compound & symmetry & case & observed & method & remark & average volume per atom [A^3/atom] \\
\hline
PRh3Y & I4mm & - & - & GGA-PBEsol & - & 16.0 \\
TaRhCu4 & F-43m & - & - & GGA-PBEsol & - & 12.4 \\
MgYPd2 & P4/mmm & - & - & r²SCAN & - & 18.7 \\
La3Y2LuSe3S3 & Cm & - & - & r²SCAN & - & 24.4 \\
AlSeZr & P4/nmm & - & - & optPBE-vdW & - & 20.2 \\
In2LaO6Sc & R-3 & - & - & r2SCAN+rVV10 & - & 15.0 \\
AlAsSeZn & R3m & -0.5% equibiaxial strain in (0001) & - & BEEF-vdW & - & 23.7 \\
In4GaN5 & C2/m & - & - & HSE & - & 11.9 \\
BaClHS & P6_3mc & - & - & GGA-PBEsol & - & 24.9 \\
Be2CdCsO4Rb & Cm & - & - & GGA-PBEsol & - & 14.0 \\
Ba3GeO5 & P-43m & - & - & HSE & - & 19.1 \\
wurtzite MgSe & P6_3mc & -3% equibiaxial strain in (10-10) & - & BLYP & - & 27.3 \\
Cs2InTe2Tl & Pm & - & - & r2SCAN+SOC & - & 45.6 \\
BaInNi & P6_3/mmc & - & - & GGA-PBEsol & - & 27.3 \\
Ag3NaSe4Ti & P-43m & - & - & GGA-PBEsol & - & 25.9 \\
Pb4SSeTe2 & Pmm2 & - & - & vdW-DF-C09 & - & 30.9 \\
Pt2Mo-type Ni2V & Immm & -0.8% equibiaxial strain in (001) & unstrained Ni2V (Immm): volume 11.57 Å³/atom (diffraction) & MEAM (force field) & doubtful: it relaxed to a cell whose proportions differ from the given one's by over 8% & 12.0 \\
Ba3La & P4/mmm & - & - & r²SCAN & - & 56.1 \\
AgSe & C2/m & - & - & LDA & doubtful: it relaxed to a cell whose proportions differ from the given one's by over 8% & 19.2 \\
Al2Te5 & Cmc2_1 & +2% equibiaxial strain in (001) & - & HSE06+D3 & - & 34.0 \\
Ir4Mg3Nb & P4/mmm & - & - & SevenNet-0 (machine-learned potential) & - & 15.8 \\
Ba4Se3Te & R-3m & - & - & r2SCAN+D4 & - & 38.1 \\
C6Si5Sn & P3m1 & -1.6% equibiaxial strain in (0001) & - & r²SCAN & - & 10.9 \\
Br3Sn & C2/m & - & - & r2SCAN+D3(BJ) & - & 39.8 \\